Calculated properties

ferroelectric LiTaO3
functional: DFT-PBEsol
remark: without LO-TO splitting
maximum zone-center phonon frequency (no LO-TO splitting): 906 cm^-1

ordered Ta0.5Nb0.5Mo (No. 35)
functional: DFT-PBEsol
remark: without LO-TO splitting
maximum zone-center phonon frequency (no LO-TO splitting): 246 cm^-1

In3Ga2P3As2 (R3m), at 3 GPa
functional: DFT-PBEsol
remark: without LO-TO splitting
maximum zone-center phonon frequency (no LO-TO splitting): 352 cm^-1

CuAu-ordered Ga0.5Al0.5N, ε_biax = +2% in the (001) plane, all other strains zero
functional: DFT-PBE
remark: without LO-TO splitting
maximum zone-center phonon frequency (no LO-TO splitting): 634 cm^-1

Al4SeS3 (P3m1)
functional: PBE+D3(BJ)
remark: without LO-TO splitting
maximum zone-center phonon frequency (no LO-TO splitting): 492 cm^-1

B2 ZrRu (Pm-3m), at 20 GPa
functional: DFT-PBEsol
remark: without LO-TO splitting
maximum zone-center phonon frequency (no LO-TO splitting): 228 cm^-1

ordered Si0.5Ge0.5 (No. 156), ε_biax = +2% in the (10-10) plane
functional: DFT-PBEsol
remark: without LO-TO splitting
maximum zone-center phonon frequency (no LO-TO splitting): 467 cm^-1
lab value: Si0.5Ge0.5 (diamond-type random alloy, Fd-3m): highest zone-centre phonon 490 cm⁻¹ (film, 300 K, Raman scattering)

ordered Zr0.5Hf0.5C (No. 166)
functional: PET-OMAD-S (machine-learned potential)
remark: without LO-TO splitting
maximum zone-center phonon frequency (no LO-TO splitting): 674 cm^-1